CsZnAgSe2 in Cmme was studied in HSE06, where its calculated band-gap energy equals 2.81 eV.
Within BLYP, YNi2Al3 in P6/mmm is found to have an average DOS within approximately ±0.2 eV of the Fermi level of 0.552 states/eV per atom.
Within PBEsol, SrAg2PbCl6 in R-3 (+1.5% uniaxial strain along [1-100]) is found to have an average volume per atom of 28.3 Å^3/atom.
LiCa4P3N6 in Im-3m (on the lattice of LiCa4B3N6) was studied in r2SCAN, where its mean nearest-neighbor separation equals 1.857 angstrom and its average distance from the P site to its 2 nearest neighbors equals 1.550 angstrom.
Within PBEsol, Zr6CuP2 in P-62m is found to have an average DOS within approximately ±0.2 eV of the Fermi level of 0.950 states/eV per atom, a modulus of rigidity (Hill average) of 67.37 GPa, a VRH-averaged elastic modulus E of 173.6 GPa, a C11 of 219.7 GPa, a C12 of 98.08 GPa and a C13 of 97.44 GPa.
corundum-type In2O3 in R-3c (-0.75% biaxial strain in the (11-20) plane) was studied in PET-OMAD-S+D3(BJ) (machine-learned potential), where its average volume per atom equals 12.5 Å^3/atom. As measured, unstrained In2O3 (R-3c) has a volume of 12.61 Å³/atom (diffraction).
LuCoIrGe2 in I-4m2 was studied in r2SCAN, where its lowest zone-center optical phonon frequency (negative if imaginary) equals 92.43 cm-1.
Within LDA, CuGa3As2Te2 in P-4m2 (under biaxial strain of +0.5% in the (110) plane) is found to have a strain energy of 0.326 meV atom⁻¹ and a mean in-plane stress σ_∥ (positive = tensile) of 0.444 GPa.
ZnV2Ga4 in I4/mmm was studied in PBEsol, where its ΔH_f equals -0.06 eV atom⁻¹.
Cu2In2S3Te in C2 was studied in PET-MAD-S 1.6+D3(BJ) (machine-learned potential), where its ΔH_f equals -0.58 eV atom⁻¹.
ordered Sn0.25Si0.75 in Cm (under biaxial strain of +3% in the (001) plane) was studied in r2SCAN, where its average volume per atom equals 24.4 Å^3/atom.
Within WC, ZnBi2F8 in C2/m is found to have a modulus of rigidity (Hill average) of 25.08 GPa, a VRH-averaged elastic modulus E of 68.99 GPa, an aggregate shear-wave velocity V_S of 1.919 km s⁻¹ and a Debye characteristic temperature from elastic data of 266.9 K.
SrBaAgBi in F-43m (constrained to the SrCaAgBi lattice) was studied in HSE12s (remark: doubtful: the gap is so narrow that the bands may be crossed or inverted), where its calculated band-gap energy equals 0.03 eV.
Within LAK, CaAuAl6 in P4/mmm is found to have an average DOS within approximately ±0.2 eV of the Fermi level of 0.157 states/eV per atom.
InAlPSb in R3m (under biaxial strain of -3.6% in the (0001) plane, other dimensions fixed) was studied in r2SCAN, where its mean nearest-neighbor separation equals 2.502 angstrom, its shortest bond length from Al to its first coordination sphere equals 2.438 angstrom and its first-shell Al bond distance (max.) equals 2.613 angstrom.
Within PBEsol, BaSnSeO6 in P312 (remark: without LO-TO splitting) is found to have a highest Γ-point phonon frequency of 654 cm-1.
Within PBEsol, HfZr2N in Immm is found to have a ΔH_f of -1.01 eV atom⁻¹.
Within rev-vdW-DF2, GeGaAsSe in P3m1 is found to have a ΔH_f of -0.28 eV atom⁻¹.
Within PET-MAD-S 1.6 (machine-learned potential), Hf4PdGa in I422 is found to have an average volume per atom of 19.7 Å^3/atom.
Within HSE06, GeSi2C3 in Cm is found to have a calculated band-gap energy of 1.09 eV.
Within LDA, TiRhCu4 in F-43m is found to have an average DOS within approximately ±0.2 eV of the Fermi level of 0.720 states/eV per atom.
Zr5Te in Cmmm (pressure: 8 GPa) was studied in PBEsol, where its unit cell dimension a equals 4.681 angstrom, its b lattice parameter equals 13.80 angstrom, its c equals 3.750 angstrom, its ρ equals 8.002 g cm⁻³, its mean nearest-neighbor separation equals 2.950 angstrom and its average distance from the Zr site to its 12 nearest neighbors equals 3.083 angstrom.
Cs2ZnF5 in P4/mmm (under biaxial strain of -2% in the (001) plane) was studied in r²SCAN+SOC (remark: doubtful: the average over energy may be far from the value at the Fermi level itself, and can even change the other way), where its average DOS within approximately ±0.2 eV of the Fermi level equals 0.852 states/eV per atom.
SrMgAu2Sn2 in P-3m1 was studied in r²SCAN+SOC, where its average DOS within approximately ±0.2 eV of the Fermi level equals 0.321 states/eV per atom.
CsRbCa2P2 in P4mm was studied in PET-MAD-S 1.6 (machine-learned potential), where its C44 equals 5.40 GPa, its polycrystalline Poisson's ratio ν (Hill average) equals 0.306, its polycrystalline longitudinal sound velocity equals 3.568 km s⁻¹, its aggregate shear-wave velocity V_S equals 1.885 km s⁻¹ and its Debye characteristic temperature from elastic data equals 193.9 K.
Li3Tl2Br5 in C2/m (under biaxial strain of +1% in the (001) plane, other dimensions fixed) was studied in r2SCAN, where its calculated band-gap energy equals 3.60 eV.
W2MoAl in P42/mmc was studied in PET-OMAD-S (machine-learned potential), where its average volume per atom equals 15.1 Å^3/atom.
Within r2SCAN, rubidium hydrosulfide (RbHS) in R3m (pressure: 3 GPa) is found to have a lowest zone-center optical phonon frequency (negative if imaginary) of 109.5 cm-1, an average ε_∞ of 2.957, a long-wavelength index of refraction (isotropic average) of 1.720 and a birefringence (n_e − n_o) of -0.064.
TaNbSi2C4 in P3m1 was studied in MS-PBEl (remark: doubtful: the average over energy may be far from the value at the Fermi level itself, and can even change the other way), where its average DOS within approximately ±0.2 eV of the Fermi level equals 0.295 states/eV per atom.
Within r²SCAN+D3(BJ), HfSeTe in P3m1 (+1.2% strain applied along the [11-20] axis) is found to have an average DOS within approximately ±0.2 eV of the Fermi level of 0.171 states/eV per atom, a strain energy of 1.015 meV atom⁻¹ and a longitudinal stress in uniaxial tension (+) or compression (−) of 1.082 GPa.
Within PET-MAD-S 1.6 (machine-learned potential), Al5NP4 in Imm2 (remark: without LO-TO splitting) is found to have a highest Γ-point phonon frequency of 659 cm-1.
Mg2BeS3 in Cc was studied in v2-sregTM, where its calculated band-gap energy equals 3.52 eV.